DFT results

formula & space group & system & experiment & functional & remark & result \\
\hline
BaYCuS3 & Cmcm, no. 63 & - & - & WC & - & theoretical direct band gap 1.289 eV \\
Ca4PtAg & C2/c, no. 15 & +2.4% biaxial strain in (001), no Poisson relaxation & - & r2SCAN & - & theoretical band gap Eg 0.00 eV \\
MnCoFe2 & P4/mmm, no. 123 & uniaxial [001] strain of -0.75% & - & MEAM (force field) & - & strain energy 0.239 meV per atom; σ_uniaxial (tensile > 0) -0.880 GPa \\
ordered Rb0.5Na0.5BiTi2O6 & Amm2, no. 38 & - & - & r2SCAN & - & theoretical direct band gap 2.914 eV \\
Nb2AlC MAX phase & P63/mmc, no. 194 & uniaxial [11-20] strain of +3.6% & unstrained Nb2AlC (P63/mmc): a = 3.107, c = 13.888 Å (polycrystal, aluminium-poor samples), density 6.34 g/cm³ (polycrystal) & r2SCAN & - & cell length a 3.111 Å; cell length c 13.79 Å; density 6.324 g/cm^3; average nearest-neighbor distance ⟨dNN⟩ 2.343 Å; shortest C–neighbor distance in the first coordination shell 2.170 Å; distance from carbon to the furthest atom in its first coordination sphere 2.208 Å \\
C12H12S4 & P21/c, no. 14 & under 6 GPa pressure & - & SCAN & - & theoretical band gap Eg 1.11 eV \\
Mg2CuGaSe4 & Fmm2, no. 42 & - & - & HSE06 & - & volume 24.2 Å³/atom \\
W4Ni3 & P6/mmm, no. 191 & - & - & r2SCAN+rVV10 & - & theoretical band gap Eg 0.00 eV \\
AgSe2Br6 & P-1 & at 1 GPa & - & r2SCAN+D3(BJ) & - & volume 28.8 Å³/atom \\
Lu4ZrSn3O14 & R-3m, no. 166 & lattice parameters set to Lu4Sn3GeO14 values & - & r2SCAN & - & me* 0.43 m_e \\
Sc4Ag2ZnAl & R-3m, no. 166 & - & - & r2SCAN & - & cell length a 4.806 Å; cell length c 23.50 Å; density 5.170 g/cm^3; average nearest-neighbor distance ⟨dNN⟩ 2.904 Å \\
Ti2HfS4Se2 & Cm, no. 8 & under 2 GPa pressure & - & r2SCAN+D3(BJ) & - & distance from hafnium to the furthest atom in its first coordination sphere 2.637 Å; volume change -4.767 % \\
NaAg2AlCl6 & Fm-3m & - & - & PBEsol & - & me* 0.35 m_e \\
VMo3 & Fm-3m, no. 225 & - & - & PBEsol & - & bulk modulus 261 GPa \\
Cs2MnF2Br4 & I4/mmm, no. 139 & - & - & WC & - & volume 30.6 Å³/atom \\
TaTi5Fe2 & P-4m2, no. 115 & - & - & PET-OMat-S (machine-learned potential) & doubtful: the cell is unstable against strain in DFT & elastic constant C11 189.8 GPa; elastic constant C12 116.8 GPa; elastic constant C13 117.6 GPa; elastic constant C33 208.7 GPa; elastic constant C44 17.29 GPa \\
Ag2HgPbS2Te2 & C2, no. 5 & - & - & r2SCAN & - & D(E) averaged from about 0.2 eV below to about 0.2 eV above EF 0.164 states/eV per atom \\
CClF3 & Cmc21 & - & - & HSE06+D3 & doubtful: two programs disagree under rev-vdW-DF2 & cell length a 7.281 Å; lattice parameter b 9.703 Å; cell length c 4.781 Å \\
Na2SrBe2F8 & R-3m, no. 166 & - & - & SG4 & - & theoretical direct band gap 7.107 eV \\
HfMnRhGe & F-43m & - & - & r2SCAN & - & volume 14.4 Å³/atom \\
CoPd2PtTe6 & R-3, no. 148 & - & - & rev-vdW-DF2 & - & D(E) averaged from about 0.2 eV below to about 0.2 eV above EF 0.499 states/eV per atom \\
CaFeNiSi2 & I-4m2, no. 119 & biaxial ε∥ = -1%, (001) plane & - & WC & doubtful: the average over energy may be far from the value at the Fermi level itself, and can even change the other way & D(E) averaged from about 0.2 eV below to about 0.2 eV above EF 0.465 states/eV per atom \\
Sn3Ge3SeS3Te2 & P1 & P1 order with 50% unlike pairs & - & PET-OMAD-S (machine-learned potential) & - & polycrystalline shear modulus in the Voigt-Reuss-Hill approximation 18.73 GPa; Young's modulus (Voigt–Reuss–Hill average) 48.62 GPa; ω_max(Γ) of the simulation cell 234.6 1/cm; isotropic Poisson ratio (VRH) 0.298; polycrystalline P-wave velocity 3.390 km s⁻¹; polycrystalline transverse sound velocity 1.819 km s⁻¹ \\
Ti2Co3NiAl10 & Amm2 & -0.8% uniaxial strain along [010] & - & r2SCAN+rVV10 & - & theoretical band gap Eg 0.00 eV \\
LaB6 & Pm-3m & - & volume 10.26 Å³/atom (diffraction) & HSE06 & - & volume 10.1 Å³/atom \\
BaZrSe3 & I4/mcm, no. 140 & - & - & GLLB-SC & - & theoretical band gap Eg 1.60 eV \\
In3AlP4 & R-3m & +1.5% uniaxial strain along [0001] & - & r2SCAN & - & mean transverse strain ε_trans -0.434 % \\
FeNb2TeS5 & Cm, no. 8 & - & - & r2SCAN+rVV10 & - & cell length a 12.68 Å; lattice parameter b 3.315 Å; cell length c 9.898 Å; density 4.753 g/cm^3; average nearest-neighbor distance ⟨dNN⟩ 2.394 Å; interaxial angle β in the conventional cell 117.2 deg \\
LiTaSe3 & Pnma, no. 62 & - & - & MACE-MPA-0+D3(BJ) (machine-learned potential) & doubtful: it relaxed to a cell whose proportions differ from the given one's by over 8% & bulk modulus 40 GPa \\
LaSc2O4 & Cmcm, no. 63 & - & - & SevenNet-0 (machine-learned potential) & - & polycrystalline shear modulus in the Voigt-Reuss-Hill approximation 54.29 GPa; Young's modulus (Voigt–Reuss–Hill average) 144.3 GPa; isotropic Poisson ratio (VRH) 0.329; polycrystalline P-wave velocity 6.298 km s⁻¹; polycrystalline transverse sound velocity 3.177 km s⁻¹; θD from the mean sound velocity 452.0 K \\
NiCuZn2Se4 & I-42m, no. 121 & - & - & TASK & - & D(E) averaged from about 0.2 eV below to about 0.2 eV above EF 0.671 states/eV per atom \\
TiWN & P4/nmm, no. 129 & - & - & PBEsol & - & elastic constant C33 502.8 GPa; elastic constant C44 108.4 GPa; isotropic Poisson ratio (VRH) 0.303; polycrystalline P-wave velocity 6.181 km s⁻¹; polycrystalline transverse sound velocity 3.289 km s⁻¹; θD from the mean sound velocity 481.4 K \\